Calculated properties

Calculations on Hf$_4$CN$_3$ in Cmmm, no. 65 with r²SCAN (remark: doubtful) yield a formation enthalpy of -1.84 eV per atom.
Calculations on ZrAu$_3$S$_4$ in P$\bar{4}$3m, no. 215 with r²SCAN yield a formation enthalpy of -0.47 eV per atom.
Calculations on VPt$_4$Si$_5$ in P3m1, no. 156 with PET-OMat-S (machine-learned potential) yield a formation enthalpy of -0.48 eV per atom.
Calculations on Ta$_2$FeCu in P4/mmm, no. 123 with PBEsol yield a formation enthalpy of 0.02 eV per atom.
Calculations on ScGaAl2N4 in P1 with PBEsol yield a formation enthalpy of -1.26 eV per atom.
With HSE06, we obtain for Ir2Si in Fm-3m (remark: doubtful: it includes the strain energy of another functional's geometry) a formation enthalpy of -0.61 eV per atom.
Calculations on LiGe2As3 in Imm2 with LDA (remark: doubtful: it includes the strain energy of another functional's geometry) yield a formation enthalpy of -0.11 eV per atom.
Calculations on ordered Zr$_{0.8}$Ti$_{0.2}$O in C2/m, no. 12 with SevenNet-0 (machine-learned potential) yield a formation enthalpy of -2.47 eV per atom.
With r²SCAN+rVV10, we obtain for Ba4Co2AuZn in P-6m2 a formation enthalpy of 0.04 eV per atom.
With PBEsol, we obtain for Na5AuAs2 in R-3m a formation enthalpy of -0.43 eV per atom.
With HSE06, we obtain for AuNiS$_2$ in P2/c, no. 13 a formation enthalpy of -0.18 eV per atom.
Calculations on Y$_2$Ni$_4$AlSi$_3$ in P$\bar{4}$m2, no. 115 with LDA (remark: doubtful: it includes the strain energy of another functional's geometry) yield a formation enthalpy of -0.89 eV per atom.
With r²SCAN, we obtain for CoCu$_3$Al$_6$ in P3m1, no. 156 a formation enthalpy of -0.32 eV per atom.
Calculations on AlSiGe$_2$C$_3$N in Pm, no. 6 with PET-MAD-S 1.6+D3(BJ) (machine-learned potential) yield a formation enthalpy of -0.23 eV per atom.
With vdW-DF, we obtain for Ni$_7$PtSn$_8$ in P$\bar{3}$m1, no. 164 a formation enthalpy of -0.08 eV per atom.
Calculations on LuTi$_3$C$_3$ in Cc, no. 9 with r²SCAN+SOC (remark: doubtful: it includes the strain energy of another functional's geometry) yield a formation enthalpy of -0.68 eV per atom.
Calculations on Sn2H2Cl4 in P21/c with r²SCAN (remark: doubtful: it includes the strain energy of another functional's geometry) yield a formation enthalpy of -0.62 eV per atom.
With PBEsol, we obtain for K$_3$MnO$_4$ in I$\bar{4}$2m, no. 121 a formation enthalpy of -1.67 eV per atom.
When SiC (F-43m) is measured, the formation enthalpy is -73.1 kJ/mol (give or take 0.033, at 298 K). With r²SCAN, we obtain for SiC in P3m1, no. 156 a formation enthalpy of 0.53 eV per atom.
Calculations on Pu$_4$BiPb$_3$ in Pm$\bar{3}$m, no. 221 with PBEsol (remark: not the ground state; doubtful) yield a formation enthalpy of -0.02 eV per atom.
With mBEEF, we obtain for LiLuCl$_4$ in I4$_1$/a, no. 88 a formation enthalpy of -2.29 eV per atom.
Calculations on CuAsS$_4$ in C2/m, no. 12 with rev-vdW-DF2 yield a formation enthalpy of -0.03 eV per atom.
Calculations on Pb$_2$SnMg$_2$Se$_5$ in I4mm, no. 107 with PBEsol yield a formation enthalpy of -0.74 eV per atom.
With HSE06, we obtain for Au$_2$Ag$_2$Ga in C2/c, no. 15 a formation enthalpy of -0.09 eV per atom.
Calculations on Y4AsN2Se in P2/m with r²SCAN+SOC yield a formation enthalpy of -1.84 eV per atom.
With PET-MAD-S 1.6 (machine-learned potential), we obtain for Nb$_3$B$_4$ in Immm, no. 71 a formation enthalpy of -0.86 eV per atom.
Calculations on ordered HgSnS$_{1.5}$Te$_{0.5}$ in P4mm, no. 99 with PET-OMat-S (machine-learned potential) yield a formation enthalpy of -0.20 eV per atom.
Calculations on ordered Mg$_{0.25}$Zn$_{0.75}$S$_{0.75}$Te$_{0.25}$ in P3m1, no. 156 with SCAN (remark: doubtful: it includes the strain energy of another functional's geometry) yield a formation enthalpy of -0.95 eV per atom.
Calculations on Cd2Hg6S5Te3 in P3m1 with PBEsol yield a formation enthalpy of -0.21 eV per atom.
Calculations on Cs$_3$PSeS$_2$ in Cm, no. 8 (Cm order with 33% unlike pairs) with LDA (remark: doubtful: it includes the strain energy of another functional's geometry) yield a formation enthalpy of -1.00 eV per atom.
Calculations on InGa$_3$NAs$_3$ in P3m1, no. 156 with r²SCAN yield a formation enthalpy of -0.14 eV per atom.
Calculations on Cs$_2$Se$_5$ in C2/m, no. 12 with revTPSS yield a formation enthalpy of -0.66 eV per atom.